With r²SCAN, we obtain for BaPr₄Ni₅ [Cmcm, orthorhombic] an E_form of -0.17 eV atom⁻¹.
With r²SCAN, we obtain for NdNiGe [P4/nmm] an E_form of -0.72 eV atom⁻¹.
Calculations on Nb₂WO₆(SeO₄)₂ [C2, monoclinic] with HSE06+D3 yield an E_form of -1.57 eV atom⁻¹.
With HSE06+D3, we obtain for InGaS3 [Cmc21] an E_form of -0.78 eV atom⁻¹.
With r²SCAN, we obtain for Mg10Pd9Au2 [P-3] an E_form of -0.68 eV atom⁻¹.
With PBE, we obtain for rock-salt yttrium arsenide [Fm3̄m, cubic] an E_form of -1.57 eV atom⁻¹. In experiments on it, the formation enthalpy is -324 kJ/mol (298 K, thermochemical tables).
Calculations on CmNiSi₃ [I4mm, tetragonal] with r²SCAN yield an E_form of -0.59 eV atom⁻¹.
With PBE, we obtain for CaScAg₂ [Fm3̄m, cubic] an E_form of -0.24 eV atom⁻¹.
Calculations on Ta6N2H [P-31m] with r²SCAN yield an E_form of -0.66 eV atom⁻¹.
With HSE06+D3, we obtain for Cd2SnS4 [I-42m] an E_form of -0.60 eV atom⁻¹.
With r²SCAN, we obtain for NpPd₂Si₂ [I4/mmm, tetragonal] an E_form of -0.84 eV atom⁻¹.
Calculations on ScSiS₃ [R3̄, rhombohedral] with r²SCAN yield an E_form of -1.39 eV atom⁻¹.